First-principles data

Fr4OCl2 (space group I4/mmm), N substituting for O, 1 in 5 / r²SCAN+D3(BJ) (remark: doubtful: the moment doesn't fit the electron count, so bands are partly filled on this k-mesh) / computed largest energy gap near the Fermi level 0.572 eV / computed gap between the highest occupied and lowest unoccupied levels 0.000 eV
CsNaHgS2 (space group C2/m), neutral Na vacancy, 30-atom cell / GGA-PBEsol (remark: doubtful: the moment doesn't fit the electron count, so bands are partly filled on this k-mesh) / computed largest energy gap near the Fermi level 2.307 eV / computed gap between the highest occupied and lowest unoccupied levels 0.000 eV
trigonal Be3HgZn2Te6 (space group P3m1), neutral Te vacancy (next to 3 Be and 1 Zn), 36-atom cell / DSH / computed largest energy gap near the Fermi level 1.344 eV / computed gap between the highest occupied and lowest unoccupied levels 1.344 eV
monoclinic W3MoSe3Te5 (space group Cm), neutral Te vacancy (site 2 of 5), 24-atom cell / r²SCAN-L / computed largest energy gap near the Fermi level 0.394 eV / computed gap between the highest occupied and lowest unoccupied levels 0.394 eV
orthorhombic GaAl3Sb4 (space group Amm2), Se incorporated on the Sb sublattice (next to 4 Al), 1 in 16 / GAM / computed largest energy gap near the Fermi level 0.704 eV / computed gap between the highest occupied and lowest unoccupied levels 0.000 eV
ZnIn2SiO6 (space group R-3), Al substituting for Si, 1 in 4 / GGA-PBEsol / computed largest energy gap near the Fermi level 1.778 eV / computed gap between the highest occupied and lowest unoccupied levels 0.000 eV
Cu2ZnSiSe4 (space group Pmn21), Ni substituting for Si, 1 in 4 / HSE / computed largest energy gap near the Fermi level 0.527 eV / computed gap between the highest occupied and lowest unoccupied levels 0.000 eV / total magnetic moment per cell 2.002 μB / largest on-site spin moment 1.435 μB; vs observed: undoped Cu2ZnSiSe4 (wurtz-stannite, Pmn21): band gap = 2.15 eV (indirect, E perpendicular to c, extrapolated to 0 K)
tetragonal RbMgSb (space group P4/nmm) / DD-RSH-CAM / computed largest energy gap near the Fermi level 1.786 eV / computed gap between the highest occupied and lowest unoccupied levels 1.786 eV
tetragonal K2HgGeSe4 (space group I-42m) / DFT-LDA / computed largest energy gap near the Fermi level 1.425 eV / computed gap between the highest occupied and lowest unoccupied levels 1.425 eV
Ag3MnP2O8 (space group P-1), neutral O interstitial, 42-atom cell / DD-r²SCANH / computed largest energy gap near the Fermi level 2.623 eV / computed gap between the highest occupied and lowest unoccupied levels 2.623 eV / largest on-site spin moment 3.533 μB
cubic boron monophosphide, Cd incorporated on the B sublattice, 1 in 27 / MVS / computed largest energy gap near the Fermi level 0.864 eV / computed gap between the highest occupied and lowest unoccupied levels 0.000 eV; vs observed: undoped BP (F-43m): band gap = 2.0 eV (300 K)
monoclinic Pb5SnTe6 (space group P2/m), Sb incorporated on the Te sublattice (site 2 of 4), 1 in 12 / GGA-PBEsol / computed largest energy gap near the Fermi level 0.207 eV / computed gap between the highest occupied and lowest unoccupied levels 0.000 eV
orthorhombic CsKAgSb (space group Ama2), neutral Ag antisite on the K site, 32-atom cell / HSE / computed largest energy gap near the Fermi level 1.581 eV / computed gap between the highest occupied and lowest unoccupied levels 1.581 eV
open-framework elemental silicon (Si24), Te at a substitutional site (site 2 of 3), 1 in 36 / DFT-LDA / computed largest energy gap near the Fermi level 0.222 eV / computed gap between the highest occupied and lowest unoccupied levels 0.000 eV; vs observed: undoped Si (Si24, Cmcm): band gap = 1.35 eV (quasi-direct)
triclinic PbFe2P4O14 (space group P-1) / B3LYP (remark: not the ground state) / computed largest energy gap near the Fermi level 3.640 eV / computed gap between the highest occupied and lowest unoccupied levels 3.640 eV / largest on-site spin moment 4.189 μB
CaSnO3 (space group R-3), S substituting for O, 1 in 24 / GW (G0W0 from HSE06) / computed largest energy gap near the Fermi level 5.180 eV / computed gap between the highest occupied and lowest unoccupied levels 5.180 eV; vs observed: undoped CaSnO3 (R-3): band gap = 4.4 eV (powder, optical absorption)